Computed values

PBEsol gives MnMg3O4 [Pm-3m] (-2% (001) biaxial strain) a V/N of 9 Å3/atom. PET-OMAD-S (machine-learned potential) predicts that Nb3W [R-3m] has a V/N of 17 Å3/atom. SevenNet-l3i5 (machine-learned potential) gives WP [P-6m2] (-2% strain applied along the [11-20] axis) a V/N of 14 Å3/atom. Experimentally, unstrained WP (Pnma) has a volume of 14.39 Å³/atom (diffraction). GFN1-xTB (tight binding) predicts that GeSi3 [R3m] (at 4 GPa) has a V/N of 22 Å3/atom. PET-OMat-S (machine-learned potential) gives HfMg14Li [Amm2] a V/N of 22 Å3/atom. MACE-MPA-0 (machine-learned potential) predicts that Re2MoO9 [Cmmm] (at 9 GPa) has a V/N of 15 Å3/atom. LDA predicts that GeSi2O6 [C2] (-0.8% strain applied along the [001] axis) has a V/N of 12 Å3/atom. SevenNet-l3i5 (machine-learned potential) predicts that K5CuSe3 [P-62m] has a V/N of 36 Å3/atom. PBEsol gives Cd2MgTe3 [P3m1] (-1% (0001) biaxial strain) a V/N of 34 Å3/atom. TPSS predicts that 4H-Ge has a V/N of 24 Å3/atom. Experiment gives Ge (Fd-3m) a volume of 22.63 Å³/atom (diffraction). MACE-MPA-0+D3(BJ) (machine-learned potential) gives Sn4Se5S3 [Cm] (+4.5% strain applied along the [001] axis) a V/N of 25 Å3/atom. rev-vdW-DF2 gives PtOSe [P3m1] a V/N of 15 Å3/atom. PW91 gives NiLiSeTe [R3m] (12 GPa) a V/N of 16 Å3/atom. PET-OMAD-S (machine-learned potential) gives IrAl5Cu [P-6m2] (+4.5% biaxial strain in the (0001) plane) a V/N of 16 Å3/atom. PBEsol+D3 gives InTe [P63/mmc] a V/N of 34 Å3/atom. Measurements on InTe (Fm-3m) find a volume of 29.22 Å³/atom (diffraction). r²SCAN predicts that K3LiO2 [Pn-3m] (at 12 GPa) has a V/N of 16 Å3/atom. LDA predicts that rutile-type CoF2 (-0.8% (001) biaxial strain) has a V/N of 11 Å3/atom. When unstrained CoF2 (P42/mnm) is measured, the volume is 11.68 Å³/atom (diffraction). PBEsol predicts that MoTaW2 [P4/mmm] has a V/N of 16 Å3/atom. PBE gives NbTaC [P3m1] a V/N of 14 Å3/atom. revTPSS gives hcp Zn (remark: doubtful: it relaxed to a cell whose proportions differ from the given one's by over 8%) a V/N of 13 Å3/atom. Experimentally, it has a volume of 15.21 Å³/atom (diffraction). GFN1-xTB (tight binding) gives SnSi5Ge6 [Cm] (-2.4% uniaxial strain along [100]) a V/N of 24 Å3/atom. PBEsol predicts that Cu2In [P-3m1] has a V/N of 15 Å3/atom. PET-OMAD-S (machine-learned potential) gives InGaSe2 [P4/mmm] (+3% biaxial strain in the (001) plane) a V/N of 23 Å3/atom. Stillinger-Weber (force field) predicts that wurtzite GaN [P63mc] has a V/N of 11 Å3/atom. Experimentally, it has a volume of 11.52 Å³/atom (diffraction). GFN1-xTB (tight binding) predicts that Ga3InP3As [Cm] (-3% (001) biaxial strain) has a V/N of 23 Å3/atom. BKS (force field) predicts that SiO2 [Fd-3m] (+1% biaxial strain in the (110) plane) has a V/N of 17 Å3/atom. Experiment gives unstrained SiO2 (Fd-3m) a volume of 15.04 Å³/atom (diffraction). LDA predicts that ZrP5 [Cmcm] has a V/N of 16 Å3/atom. LDA gives beta-LiAl [Fd-3m] a V/N of 15 Å3/atom. PBE+U predicts that Ba3V4O9 [C2] has a V/N of 14 Å3/atom. GFN1-xTB (tight binding) predicts that B1 PbTe (1 GPa) has a V/N of 30 Å3/atom. In experiments on PbTe (Fm-3m) at ambient pressure, the volume is 29.18 Å³/atom (diffraction). WC predicts that InCu2La [Fm-3m] has a V/N of 19 Å3/atom. Experiment gives it a volume of 20.04 Å³/atom (diffraction). LAK predicts that face-centered cubic Pd (10 GPa) has a V/N of 15 Å3/atom. Experimentally, Pd (Fm-3m) at ambient pressure has a volume of 14.75 Å³/atom (diffraction).